* Mg4SSe2Te (#160): r²SCAN lowest optical phonon at the zone centre (negative if imaginary) 36.61 cm⁻¹
* Hf4CN (Cmmm): HSE density of states within about 0.2 eV of the Fermi level 0.321 states/eV per atom, shear modulus (Hill average) 117.2 GPa, Young's modulus (Hill average) 293.2 GPa, Poisson's ratio (Hill average) 0.251, longitudinal speed of sound in a polycrystal 5.222 km/s, transverse speed of sound in a polycrystal 3.011 km/s
* Sc4In3N7 (#166): PET-OMat-S (machine-learned potential) volume 12.2 Å³/atom
* ceria (CeO2) (#225): GGA-PBEsol (remark: without LO-TO splitting) highest zone-center phonon 435 cm-1 [lab value: highest zone-centre phonon 462 cm⁻¹ (cubic fluorite, powder, Raman spectroscopy)]
* MgAg2GeSe4 (#82), uniaxial [100] strain of +1.6%: r²SCAN+D3(BJ)-ATM volume 25.6 Å³/atom
* AgInTe2 (#160): MACE-MPA-0 (machine-learned potential) shear modulus (Hill average) 7.20 GPa, Young's modulus (Hill average) 20.18 GPa, elastic constant C11 49.60 GPa, elastic constant C12 31.10 GPa, elastic constant C13 23.28 GPa, elastic constant C33 54.37 GPa
* YCo2BSi (#107): GGA-PBEsol volume 12.6 Å³/atom
* InGa3P4 (#25): GGA-PBEsol lowest optical phonon at the zone centre (negative if imaginary) 69.95 cm⁻¹, mean lattice thermal conductivity at 300 K 44.35 W/(m K), mean lattice thermal conductivity at 300 K with a single isotope of each element 46.26 W/(m K)
* half-Heusler TiCoAs, at a pressure of 8 GPa: DD-r²SCANH calculated band gap 1.77 eV
* Ca2FeCo3Si2P2 (C2), -1.2% biaxial strain in the (001) plane: GGA-PBEsol density of states within about 0.2 eV of the Fermi level 0.491 states/eV per atom, energy relative to the unstrained cell 3.692 meV/atom, mean in-plane stress, positive in tension -3.660 GPa
* HfTaIn4 (#123), biaxial ε∥ = -2%, (001) plane: r²SCAN lowest optical phonon at the zone centre (negative if imaginary) 63.69 cm⁻¹
* CdZnTe2 (#160), applied [1-100]–[0001] shear of +2.25%: r²SCAN mean distance to the nearest neighbour 2.696 Å, shortest distance from Te to its first shell of neighbours 2.644 Å, longest distance from Te to its first shell of neighbours 2.827 Å